Calculated properties

Mg2SiSe6S, atomically thin sheet; HSE06@PBE; theoretical band gap 2.12 eV
NaAsSeTe (P3m1, trigonal); HSE06@PBE; theoretical band gap 0.86 eV
CoCuAl2 (P4/mmm, tetragonal); RPBE; theoretical band gap 0.00 eV
P4S5 (tetraphosphorus pentasulfide) (P21/m, monoclinic); HSE06; theoretical band gap 3.25 eV
Sn4SiGe3 (P3m1, trigonal), (0001)-plane biaxial strain: +1.5%; LDA; theoretical band gap 0.00 eV
MgZnO2 (P3m1, trigonal), uniaxially strained by +3% along [0001]; revPBE; theoretical band gap 1.82 eV [measured: MgZnO2 (alloy, P63mc): band gap = 4.5 eV (film)]
Al2NP (P3m1); HSE06; theoretical band gap 0.18 eV
Ba2SbTaO6 (Fm-3m, cubic); HSEsol; theoretical band gap 2.57 eV
PtAgCuAl (Pmmm, orthorhombic), uniaxially strained by +2.4% along [001]; GGA-PBEsol; theoretical band gap 0.00 eV
FePtNi2 (P-3m1); GGA-PBE; theoretical band gap 0.00 eV
MoSi2-type Hf2Cu (I4/mmm), +1.2% uniaxial strain along [001]; GGA-PBEsol; theoretical band gap 0.00 eV
antiperovskite Sr3PbO (Pm-3m, cubic); HSE06 (remark: doubtful: the gap is so narrow that the bands may be crossed or inverted); theoretical band gap 0.12 eV
1T-PtS2 (P-3m1), on the lattice of PtSe2; HSE06; theoretical band gap 0.66 eV [measured: unstrained PtS2 (P-3m1): band gap = 0.95 eV (layer-type structure)]
SnAl2GeO6 (R3, rhombohedral), (0001)-plane biaxial strain: -1.2%; PBE0@PBE; theoretical band gap 3.21 eV
LiNbO2 (P63/mmc), +1% biaxial strain in the (0001) plane; GGA-PBEsol; theoretical band gap 1.60 eV
K2Hg3Si2S8 (C2, monoclinic), with the lattice vectors of K2Hg3Ge2S8; PBE0@PBE; theoretical band gap 3.29 eV
rock-salt CdS (Fm-3m); GGA-PBE; theoretical band gap 0.25 eV [measured: CdS (wurtzite, zincblende): band gap = 2.42 eV (300 K, direct)]
CdSr3F8 (C2/m, monoclinic); HSE06@PBE; theoretical band gap 7.13 eV
Ba2FeNbO6 (BFN) (P4/mmm, tetragonal), (110)-plane biaxial strain: +1.6%; AM05; theoretical band gap 0.00 eV
Ge2SSe, sheet, +0.5% uniaxial strain in its plane, at right angles to a shortest lattice vector; HSE06@PBE; theoretical band gap 1.44 eV
Cs3Bi2 (C2/c, monoclinic), uniaxial strain ∥ [100]: +1%, transverse dimensions constant; revPBE; theoretical band gap 0.00 eV
NbMo3S8 (Pmm2, orthorhombic); LDA; theoretical band gap 0.00 eV
Zr3AlN (Pm-3m); GGA-PBE; theoretical band gap 0.00 eV
ZrBr4 (P2/c), on the lattice of ZrCl4; LDA; theoretical band gap 2.18 eV